Computed values

| crystal | symmetry | case | functional | volume per atom [Å³ per atom] | experiment |
|---|---|---|---|---|---|
| L21 Ni2CuSn | - | - | GGA-PBE | 13 | volume 13.05 Å³/atom (diffraction) |
| InTlS2-III | - | - | r2SCAN meta-GGA | 24 | volume 23.63 Å³/atom (diffraction) |
| MgAlCH | P4/mmm, #123 | +1.5% [110] uniaxial strain | RPBE | 10 | - |
| zincblende ZnSe | - | +1% [111] uniaxial strain | RPBE | 25 | unstrained ZnSe (F-43m): volume 22.76 Å³/atom (diffraction) |
| ordered CdSe0.25Te0.75 | Cm, #8 | -1.2% isotropic strain within the (100) plane | Stillinger-Weber (force field) | 32 | - |
| Ge3Sb4 | P63/m, #176 | - | DFT-LDA | 32 | - |
| wurtzite InN | - | - | LAK | 16 | volume 15.39 Å³/atom (diffraction) |
| GeSi9 | Cm | at 3 GPa | Tersoff (force field) | 20 | - |
| Ti4MoN5 | R-3m, #166 | +1% isotropic strain within the (0001) plane | GGA-PBE | 10 | - |
| Sn3N4 | P31c, #159 | - | GGA-PBEsol | 17 | - |
| TiTa2Nb3N6 | P3m1, #156 | -1.6% isotropic strain within the (0001) plane | GGA-PBEsol | 10 | - |
| Sc2BiAlO6 | R3, #146 | - | GGA-PBE | 12 | - |
| NaLaHfTiO6 | F-43m | - | LAK | 13 | - |
| Ti3P2S3 | P-62m, #189 | -0.5% isotropic strain within the (0001) plane | GGA-PBE | 17 | - |
| B1 ZrN | - | -1.2% isotropic strain within the (001) plane | rSCAN | 12 | unstrained ZrN (Fm-3m): volume 11.99 Å³/atom (diffraction) |
| C40 NbSi2 | P6422, #181 | -2.4% isotropic strain within the (0001) plane | MACE-MPA-0 (machine-learned potential) | 14 | unstrained NbSi2 (P6222): volume 14.60 Å³/atom (diffraction) |
| Ca2AgSn | Amm2, #38 | -0.8% [001] uniaxial strain | PET-OMAD-S (machine-learned potential) | 27 | - |
| LaScY2O6 | R3 | - | DFT-LDA | 14 | - |
| NbFe6Ge6 | P6/mmm | no spin | GGA-PBE | 13 | NbFe6Ge6 (P6/mmm): volume 13.40 Å³/atom (diffraction) |
| W4N3 | I4/mmm, #139 | - | GGA-PBEsol | 11 | - |
| ordered GaP0.75As0.25 | Amm2, #38 | - | DFT-LDA | 20 | - |
| Ca2ZrTaO6 | P4/mmm, #123 | - | GGA-PBEsol | 13 | - |
| ordered Sn0.25Si0.25Ge0.5 | P3m1, #156 | P3m1 atomic arrangement with 17% mixed pairs | GGA-PBEsol | 25 | - |
| Sr3Ni2O5 | Immm, #71 | -1.2% isotropic strain within the (100) plane | GGA-PBE | 14 | - |
| NiCu | Pm-3m, #221 | - | WC | 11 | - |
| Ba2SrTi3O9 | P-3m1, #164 | - | MACE-MPA-0+D3(BJ) (machine-learned potential) | 13 | - |
| HfZr2NbO8 | P-4m2, #115 | -3% isotropic strain within the (110) plane | MACE-MPA-0 (machine-learned potential) | 11 | - |
| zincblende Sn0.5Ge0.5 | - | -1% [111] uniaxial strain | GGA-PBE | 30 | - |
| ordered TiPtGe0.5Si0.5 | Pmn21, #31 | - | SevenNet-0 (machine-learned potential) | 16 | - |
| VNbO4 | Cmmm | - | GGA-PBEsol | 11 | - |
| gamma-Ca2SiO4 | Pnma, #62 | - | GGA-PBEsol | 14 | volume 13.72 Å³/atom (diffraction) |
| K2PbO3 | Cmcm, #63 | - | AM05 | 19 | K2PbO3 (P63/mcm): volume 15.87 Å³/atom (diffraction) |